Simulation summary

Crystal, Space group, System, Method, Remark, Result, experimental value
B2 TiRu, -, -3% [111] uniaxial strain, DFT (r2SCAN), -, mean atomic volume 14 Å3/atom, unstrained TiRu (Pm-3m): volume 14.47 Å³/atom (diffraction)
orthorhombic InGaGe₂O₇, "Imma, no. 74", -, DFT-PBEsol, doubtful, average high-frequency dielectric constant 4.935; directionally averaged long-wavelength refractive index 2.221, -
cubic Ba₂FeSbO₆, "Fm3̄m, no. 225", -, DFT (r2SCAN), not the ground state, E_f -2.4 eV/atom, -
La4GaPS2, P2/m, -, PET-OMat-S (machine-learned potential), -, E_f -1.6 eV/atom, -